Calculated properties

When Br6 Ca1 La1 Na1 (P3) (constrained to the NaSrLaBr6 lattice) is calculated with WC, the calculated min. direct gap is 3.130 eV.
We ran HSE12 on As2 Ba1 Be2 (I4/mmm) (constrained to the BaBe2P2 lattice) and found that its calculated min. direct gap is 0.773 eV.
When Ge1 I2 (P-3m1) is measured, the band gap is 2.59 eV (optical measurement). When Ge1 I2 (P3m1) is calculated with DD-r2SCANH, the calculated min. direct gap is 2.902 eV.
We ran r2SCAN on K2 Te1 (Fm-3m) (uniaxial ε_[001] = +4.5%, ε_⊥ = 0) and found that its calculated min. direct gap is 2.498 eV.
Experimentally, AgAlTe2 (chalcopyrite, I-42d) at ambient pressure has a band gap of 2.27 eV (direct). We ran GLLB-SC on chalcopyrite AgAlTe2 (at 2 GPa) and found that its calculated min. direct gap is 2.450 eV.
When ordered AlP0.5As0.5 (P-4m2) (uniaxially strained by +1.2% along [001]) is calculated with PBEsol, the calculated min. direct gap is 1.367 eV.
When delafossite YCuO2 (R-3m) is calculated with r2SCAN+D3(BJ), the calculated min. direct gap is 2.951 eV.
We ran MS2 on Ba1 Ca1 O4 Sr2 (Cmmm) ((001) plane strained biaxially by -2.4%, remaining dimensions unchanged) and found that its calculated min. direct gap is 3.017 eV.
When Cd3 Mg1 S1 Te3 (Pm) is calculated with LDA, the calculated min. direct gap is 0.288 eV.
We ran DD-RSH-CAM on Li1 Pb1 Rh1 Ti1 (F-43m) (uniaxially strained by +0.5% along [001]) and found that its calculated min. direct gap is 1.812 eV.
We ran PBEsol on Mg3PBrI2 (Pm) and found that its calculated min. direct gap is 2.123 eV.
When Al1 B1 N2 (Pm) (biaxially strained by +1.2% in the (100) plane) is calculated with DD-PBE0, the calculated min. direct gap is 5.020 eV.